First-principles data

DFT (LDA) predicts that Mg2Cl3Br (space group P3m1) has a mean atomic volume of 21.9 A^3/atom. DFT (PBEsol) predicts that a sheet of WTaS4 (+1.5% in-plane biaxial strain) has an E_vac − EF of 5.93 eV. DFT (PBE) gives Si3Ge3N8 (space group C2) a calculated E_gap of 2.95 eV. DFT (LDA) predicts that FeCoC2O6 (space group R-3) (-1.6% biaxial strain in the (0001) plane) has a perpendicular strain ε⊥ along the (0001) normal of 2.161 %. HSE06@PBE gives Zr2SrBaO6 (space group P4/mmm) a calculated E_gap of 5.14 eV. DFT (PBEsol) predicts that AlIn2N3 (space group Imm2) (-2.4% [001] uniaxial strain) has a strain energy Es of 2.539 meV per atom and a uniaxial stress (tension positive) of -2.335 GPa. MACE-MPA-0 (machine-learned potential) predicts that Ti3MgSr4O10 (space group Cm) has a formation energy per atom of -3.01 eV per atom. DFT (PBE) gives CsKH6SnO6 (space group R3) a mean atomic volume of 12.3 A^3/atom. DFT (PBE) predicts that GeSiO4 (space group C2) (P = 3 GPa) has a maximum first-shell Si–neighbour separation r_max of 1.641 Å and a change in cell volume of -10.27 %. DFT (PBEsol) gives SiO2 (space group Ima2) ((001) in-plane biaxial strain of +0.5%) a strain energy Es of 0.202 meV per atom and an average of the two in-plane principal stresses (tension taken as positive) of 0.612 GPa. DFT (PBEsol) gives Sn2CaSrO6 (space group Fm-3m) (P = 2.5 GPa) a calculated E_gap of 1.80 eV. CHGNet 0.3.0 (machine-learned potential) gives rock salt CrN (space group Fm-3m) (remark: not the ground state) a polycrystalline longitudinal elastic wave velocity vl of 6.040 km s⁻¹, a polycrystalline shear wave velocity of 2.710 km s⁻¹ and a Debye temperature derived from elastic moduli of 437.6 K. rSCAN predicts that SiGe (space group Pmma) (-3% equibiaxial strain in (100), other strain components zero) has a strain energy Es of 28.04 meV per atom and an average of the two in-plane principal stresses (tension taken as positive) of -7.411 GPa. DFT (r2SCAN) gives Y2GeSiO7 (space group Cm) (+1.5% [001] uniaxial strain) (remark: doubtful) a directionally averaged hole effective mass (harmonic mean) of 3.158 m_e. TPSS predicts that VWCN (space group P2/m) (remark: doubtful: it includes the strain energy of another functional's geometry) has a formation energy per atom of -0.48 eV per atom. DFT (PBEsol) gives BaAg2Pb (space group R-3m) a mean atomic volume of 28.8 A^3/atom. DFT (LDA) predicts that Al2CuTi (space group P4/mmm) (constrained to the CoCuAl2 lattice) has a calculated E_gap of 0.00 eV. DFT (PBEsol) gives Al3InO6 (space group R3) ((0001) in-plane biaxial strain of +1%) a perpendicular strain ε⊥ along the (0001) normal of -0.621 %. DFT (r2SCAN) gives ReSr2LiO6 (space group P4/mmm) (P4/mmm ordering, 67% unlike pairs) a total-energy difference E − E(ordered Fm-3m) of 213.4 meV per atom. DFT (PBE) gives SnPbBa2O6 (space group P4/mmm) a density of 7.403 g/cm3, a mean NN distance of 2.286 Å, an a of 6.046 Å, a c of 4.274 Å and an average distance from the Pb site to its 6 nearest neighbors of 2.175 Å. In experiments on LiGaO2 (Pna21), the band gap is 5.6 eV (powder, optical band gap). DFT (LDA) gives LiGaO2 (space group P63/mmc) a calculated lowest direct bandgap of 3.041 eV. DFT (LDA) predicts that InAgCu2 (space group P-3m1) (remark: doubtful) has a DOS within ~0.2 eV of EF of 0.280 states/eV per atom. PBE+D3(BJ) predicts that Al4SeS3 (space group P-6m2) has a mean atomic volume of 22.2 A^3/atom. DFT (LDA) gives TiLi2TeO6 (space group R3) an electron effective mass of 1.01 m_e.